Calculated properties

* ordered Zr2Te2.5S0.5 (#12), +3% biaxial strain parallel to (010): r2SCAN volume 28.1 Å³/atom
* CuK2C2O6 (#43), P = 9 GPa: PBEsol largest spin moment on one atom 0.588 μB
* Ga2Zn2YLa (#164): HSE03 density of states within about 0.2 eV of the Fermi level 0.385 states/eV per atom
* Fe3Mn (#51), +4.5% [100] uniaxial strain: PBEsol longest distance from Mn to its first shell of neighbours 2.845 Å, mean transverse strain -1.130 %
* MgGeZnSe3 (#156): TM (remark: doubtful: the cell isn't fully relaxed) volume 20.1 Å³/atom
* Co5Y2P2 (#123): PBEsol+SOC (remark: doubtful) density of states within about 0.2 eV of the Fermi level 0.671 states/eV per atom
* PtBaO3 (#194): LDA+SOC volume 14.5 Å³/atom
* Au6Sn2Bi3Sb (Amm2), +0.8% uniaxial strain along [001]: PET-MAD-S 1.6 (machine-learned potential) volume 24.5 Å³/atom
* SnZnSe3 (#148): PBEsol volume 24.5 Å³/atom
* TaYMgSrO6 (#216): HSE06 lattice constant a 7.873 Å, density 6.503 g/cm³, mean distance to the nearest neighbour 2.122 Å
* HgCd2S2Se (#44): PET-MAD-S 1.6 (machine-learned potential) (remark: without LO-TO splitting) top optical phonon 275 cm-1
* WSnS4 (#51): PET-OMat-S (machine-learned potential) shear modulus (Hill average) 15.43 GPa, Young's modulus (Hill average) 40.91 GPa, Poisson's ratio (Hill average) 0.325, longitudinal speed of sound in a polycrystal 3.294 km/s, transverse speed of sound in a polycrystal 1.676 km/s, elastic Debye temperature 200.5 K
* Mg3HgZn2S6 (P1), Cm order with 40% unlike pairs: HSE06 (remark: doubtful: it includes the strain energy of another functional's geometry) energy relative to the Cm order with 33% unlike pairs 0.285 meV/atom
* WSeS (#12): GFN1-xTB (tight binding) (remark: doubtful: it relaxed to a cell whose proportions differ from the given one's by over 8%) volume 17.9 Å³/atom
* LuCoGaO4 (Cm), at 12 GPa: vdW-DF-cx net moment 0.00 μB/atom
* TiV4C5 (#166), P = 6 GPa: r2SCAN density of states within about 0.2 eV of the Fermi level 0.389 states/eV per atom
* AuAg3C4N4S4 (#1): HSE06 (remark: doubtful: it includes the strain energy of another functional's geometry) energy of formation 0.24 eV/atom
* SnTi3 (#63), P = 4 GPa: optB86b-vdW density of states within about 0.2 eV of the Fermi level 0.936 states/eV per atom
* AlAg2Ca (#194): r2SCAN volume 21.4 Å³/atom
* Li3CuF6 (R3): r2SCAN (remark: doubtful) mean electron mass 6.21 m_e
* Mn2GdSi2 (#139), -0.8% biaxial strain parallel to (001): r2SCAN density of states within about 0.2 eV of the Fermi level 0.577 states/eV per atom, spin polarisation near the Fermi level -30.85 %, largest spin moment on one atom 6.775 μB, energy relative to the unstrained cell 1.829 meV/atom, mean in-plane stress, positive in tension -2.119 GPa
* stannite Cu2ZnSiTe4 (I-42m): PBEsol (remark: doubtful: the gap is so narrow that the bands may be inverted) hole mass (harmonic mean over directions) 0.118 m_e
* LiAuH2S2 (Pm): r2SCAN mean electron mass 0.29 m_e
* Ag6LaSi2 (#123): SCAN (remark: doubtful: it includes the strain energy of another functional's geometry) energy of formation -0.24 eV/atom
* TaAg3SSe3 (#160), -2% biaxial strain parallel to (11-20): r2SCAN (remark: doubtful) mean electron mass 1.14 m_e
* A15 IrNb3: MACE-MPA-0 (machine-learned potential) volume 17.4 Å³/atom; vs measured: volume = 16.92 Å³/atom (diffraction)
* MnCd4Se4Te (#82): r²SCAN+rVV10 volume 28.7 Å³/atom
* Al3CuNiPtZr3 (#174): HSE06 (remark: without LO-TO splitting) top optical phonon 346 cm-1
* ilmenite SnZnO3, sheared by +1.5% between the [11-20] and [0001] axes: TASK computed smallest direct gap 3.110 eV; vs measured: unstrained SnZnO3 (R-3): band gap = 3.7 eV (powder, optical absorption)
* AgCsGeF6 (#149): PBEsol+D3 volume 18.7 Å³/atom
* Lu2La2Ge2O (#139): SevenNet-0 (machine-learned potential) elastic constant C44 15.25 GPa, Poisson's ratio (Hill average) 0.361, longitudinal speed of sound in a polycrystal 3.648 km/s, transverse speed of sound in a polycrystal 1.700 km/s, elastic Debye temperature 198.5 K
* MoTa2Ti (#225): PET-OMat-S (machine-learned potential) volume 17.2 Å³/atom